DFT results

| Crystal | Symmetry | Case | Functional | Remark | Highest phonon wavenumber at q = 0 (without LO–TO splitting) [cm^-1] | experimental value |
|---|---|---|---|---|---|---|
| Al2GaAs3 | P3m1 | under biaxial strain of +1% in the (10-10) plane | PBEsol | without LO-TO splitting | 362 | - |
| VZrTi2Ge2 | P-4m2 | - | LDA | without LO-TO splitting | 320 | - |
| AgCuHgGeSe4 | I-4 | +1% biaxial strain in the (100) plane, other dimensions held | PET-MAD-S 1.6+D3(BJ) (machine-learned potential) | without LO-TO splitting | 247 | - |
| ordered SnSe0.25Te0.75 | Pmmm | - | PBEsol | without LO-TO splitting | 123 | - |
| AlV5 | Cmmm | at a pressure of 20 GPa | PBEsol | without LO-TO splitting | 449 | - |
| B2PAs | Pmc21 | +2.4% biaxial strain in the (001) plane | HSE06 | without LO-TO splitting | 773 | - |
| ZnAuPd | I4mm | +2.25% biaxial strain parallel to (001), zero out-of-plane strain | r2SCAN | without LO-TO splitting | 174 | - |
| AgSbF6 | R-3 | - | SevenNet-l3i5 (machine-learned potential) | without LO-TO splitting | 580 | - |
| AlGa3P3As | R3m | - | PET-OMat-S (machine-learned potential) | without LO-TO splitting | 430 | - |
| AuSr2N | R3m | - | PBEsol | without LO-TO splitting | 362 | - |
| Ag2PdNiO4 | P2/m | under biaxial strain of +2% in the (001) plane | r2SCAN | without LO-TO splitting | 627 | - |
| NbSrNO2 | P4mm | shear strain of +1.5% between the [100] and [001] directions | r2SCAN | without LO-TO splitting | 834 | - |
| Fr2AgAsCl6 | Fm-3m | +2.4% biaxial strain in the (001) plane, other dimensions held | r2SCAN | without LO-TO splitting | 244 | - |
| MgGeO3 | P2_1/m | under biaxial strain of +3.6% in the (001) plane | SevenNet-0+D3(BJ) (machine-learned potential) | without LO-TO splitting | 799 | unstrained MgGeO3 (R-3): highest zone-centre phonon = 722 cm⁻¹ (powder, Raman and infrared spectroscopy) |
| ordered AlP0.5Sb0.5 | R3m | - | HSE06 | without LO-TO splitting | 440 | - |
| TiZn2O4 | Imma | - | SevenNet-l3i5+D3(BJ) (machine-learned potential) | without LO-TO splitting | 665 | TiZn2O4 (alloy, Fd-3m): highest zone-centre phonon = 721 cm⁻¹ (295 K, polarized Raman) |
| L12 SnPd3 | - | +3.6% biaxial strain parallel to (001), zero out-of-plane strain | PBEsol | without LO-TO splitting | 177 | - |
| InScCs2Te4 | C2 | - | r²SCAN+D3(BJ)-ATM | without LO-TO splitting | 267 | - |
| NiAs-type SnPt | P6_3/mmc | under biaxial strain of +1.5% in the (0001) plane | SG4 | without LO-TO splitting | 197 | - |
| AlAg4 | Immm | at a pressure of 5 GPa | EAM (force field) | without LO-TO splitting | 263 | - |
| WTa3C4 | Amm2 | - | r2SCAN | without LO-TO splitting | 732 | - |
| 2H-SiC | - | shear strain of +4.5% between the [1-100] and [11-20] directions | r2SCAN | without LO-TO splitting | 848 | unstrained SiC (3C (zinc blende), F-43m): highest zone-centre phonon = 797.5 cm⁻¹ (292 K, FTIR reflectance) |
| Ga2InCo4Mn | Pmmm | - | SevenNet-l3i5 (machine-learned potential) | doubtful: it relaxed to a cell whose proportions differ from the given one's by over 8%; without LO-TO splitting | 279 | - |
| Na2RbSbSeS3 | Cm | with the lattice vectors of CsNa2SbSeS3 | r2SCAN | without LO-TO splitting | 368 | - |
| cubic YOF | F-43m | - | r2SCAN | without LO-TO splitting | 433 | - |
| AlRbO2 | I-42d | - | PBEsol | without LO-TO splitting | 865 | - |
| Zn3PdRh2 | P4/mmm | under biaxial strain of +1% in the (100) plane | r2SCAN | without LO-TO splitting | 223 | - |
| Cd3Hg3S4Se2 | P3m1 | - | r2SCAN | without LO-TO splitting | 284 | - |
| Zn2SiO4 | Pbam | - | PET-MAD-S 1.6+D3(BJ) (machine-learned potential) | without LO-TO splitting | 842 | - |
| Ru2ZnB2 | P4/mbm | - | MACE-MPA-0 (machine-learned potential) | without LO-TO splitting | 615 | - |
| ScPt5S | P4/mmm | - | PBEsol | without LO-TO splitting | 294 | - |
| MnBaGe | P4/nmm | under biaxial strain of -3% in the (100) plane | r2SCAN | doubtful: this method may have relaxed the cell to another structure than the given one; without LO-TO splitting | 219 | - |